First-principles data

We ran r2SCAN meta-GGA on Ac₂MgO₆Zr [C2/m] and found that its ΔE_f is -3.59 eV atom⁻¹.
When Sr2HfTiO6 [I4/m] is calculated with DFT (PBE), the mass per unit volume is 6.32 g/cm³, the decomposition energy (negative if stable) is 13 meV/atom and the E_coh per atom is 6.59 eV atom⁻¹.
When MnO₆Sr₂Tc [I4/m] is calculated with r2SCAN meta-GGA, the maximum local moment m_max is 2.33 μ_B, the magnetic polarization J is 0.01 T, the absolute DOS spin polarization at E_F is 33 % and the energy of the lowest non-ferromagnetic order relative to the ferromagnetic state is -181 meV per magnetic atom.
We ran r2SCAN meta-GGA on yttrium(III) telluride (Y₂Te₃) [Fddd] and found that its mass per unit volume is 5.26 g/cm³, its decomposition energy (negative if stable) is -111 meV/atom and its E_coh per atom is 4.71 eV atom⁻¹.
When BeGeMnTe₄ [I-4] is calculated with r2SCAN+rVV10, the maximum local moment m_max is 4.34 μ_B, the magnetic polarization J is 0.00 T and the energy of the lowest non-ferromagnetic order relative to the ferromagnetic state is -8 meV per magnetic atom.
We ran r2SCAN meta-GGA on AgNaSe [P4/nmm] and found that its ΔE_f is -0.67 eV atom⁻¹.
We ran r2SCAN+rVV10 on As₄CaKNi₄ [P4/mmm] and found that its average volume per atom is 17.9 A^3/atom.
When potassium lanthanum sulfide (KLaS₂) [P-3m1] is calculated with r2SCAN+rVV10, the mass per unit volume is 3.44 g/cm³, the decomposition energy (negative if stable) is 66 meV/atom and the E_coh per atom is 4.97 eV atom⁻¹.
When CuFeLa₂O₆ [R-3] is calculated with HSE06 hybrid DFT, the magnetization M is 0.30 μ_B/atom.
When Ag₂HfSe₄Tl₂ [C222] is calculated with r2SCAN+rVV10, the ΔE_f is -0.68 eV atom⁻¹.
We ran DFT (PBE) on AlH₆K₂Li [R-3m] and found that its average volume per atom is 12.5 A^3/atom.
When ZrOF2 [P4/mmm] is calculated with r2SCAN+rVV10, the magnetization M is 0.00 μ_B/atom.
We ran r2SCAN+rVV10 on Fe₂O₆Re [P4₂/mnm] and found that its maximum local moment m_max is 3.74 μ_B, its magnetic polarization J is 0.00 T and its energy of the lowest non-ferromagnetic order relative to the ferromagnetic state is -105 meV per magnetic atom.
When IrNi₄Pt₂Ta₃ [Pmmn] is calculated with r2SCAN meta-GGA, the average volume per atom is 13.9 A^3/atom.
When Mn2NiPt [P4/mmm] is calculated with r2SCAN meta-GGA, the mass per unit volume is 11.31 g/cm³, the decomposition energy (negative if stable) is -2 meV/atom, the E_coh per atom is 4.73 eV atom⁻¹ and the DOS at E_F is 0.10 per eV per atom.
We ran r2SCAN meta-GGA on HfLuNbO₆ [Cm] and found that its magnetization M is 0.00 μ_B/atom.
When lithium zinc silicate (Li₂ZnSiO₄) [I-4] is calculated with r2SCAN+U, the average volume per atom is 10.2 A^3/atom.
When FeHMn₄ [I4/mmm] is calculated with r2SCAN meta-GGA (remark: the magnetic order is undecided), the maximum local moment m_max is 3.38 μ_B, the magnetic polarization J is 0.51 T and the absolute DOS spin polarization at E_F is 30 %.
We ran PBEsol+DMFT at 600 K with a fixed double counting on Co₂Sc [P6₃/mmc] (double counting: fixed, kelvin: 600) and found that its DMFT magnetic-ion character of the band-edge states (lesser of the two edge values, 0 if there is no gap or a broad band defines it) is 0.0 %.
When NaCaMn2O5 [Pmc21] is calculated with r2SCAN meta-GGA, the calculated E_g (direct) is 0.74 eV.
We ran r2SCAN+U on Ra2TiReO6 [P-3m1] and found that its average volume per atom is 14.4 A^3/atom.
We ran r2SCAN+rVV10 on Rb₂S₅Tl₈ [C2/m] and found that its average volume per atom is 31.8 A^3/atom.
When CuKMnSe₂ [Cccm] (transition: Néel) is calculated with r2SCAN linear response, the Curie-Weiss temperature from linear response is -997 K, the linear-response magnon bandwidth W is 101 meV and the magnon velocity v_m calculated by the linear-response method is 45.9 km/s.
When B20 rhodium silicide [P2₁3] is calculated with r2SCAN meta-GGA, the bulk modulus B_0 is 246 GPa.
When Mn₃O₈Pd₂ [C2/m] is calculated with DFT (PBE), the mass per unit volume is 5.67 g/cm³, the decomposition energy (negative if stable) is 121 meV/atom and the E_coh per atom is 4.57 eV atom⁻¹.
We ran r2SCAN+rVV10 on orthorhombic inverse perovskite OSiSr₃ and found that its calculated energy gap is 0.48 eV. In the lab, OSiSr3 (Pnma) shows a band gap of 0.84 eV (powder, diffuse reflectance).
We ran HSE06+D3 on SrCaAg2Bi2 [P3m1] and found that its calculated energy gap is 0.28 eV.
We ran DFT (PBEsol) on YFeI [P63/mmc] (compare: elements) and found that its V_0 (PBEsol) is 25.75 A^3/atom, its E_f (PBEsol) is -0.720 eV atom⁻¹ and its largest atomic magnetic moment calculated with the PBEsol functional is 1.27 μ_B.
When tetragonal perovskite strontium hafnate is calculated with HSE06 hybrid DFT, the calculated energy gap is 5.72 eV. Experiment gives SrHfO3 (cubic perovskite, Pm-3m) a band gap of 6.1 eV.
We ran r2SCAN+U+rVV10 on iron telluride (FeTe) [Cmme] and found that its magnetization M is 0.00 μ_B/atom.
When CsMnSb [P4/nmm] is calculated with r2SCAN+rVV10, the ΔE_f is -0.54 eV atom⁻¹.
When BaEu₂O₅Si [I4/mcm] is calculated with DFT (PBE), the mass per unit volume is 6.76 g/cm³ and the E_coh per atom is 5.77 eV atom⁻¹.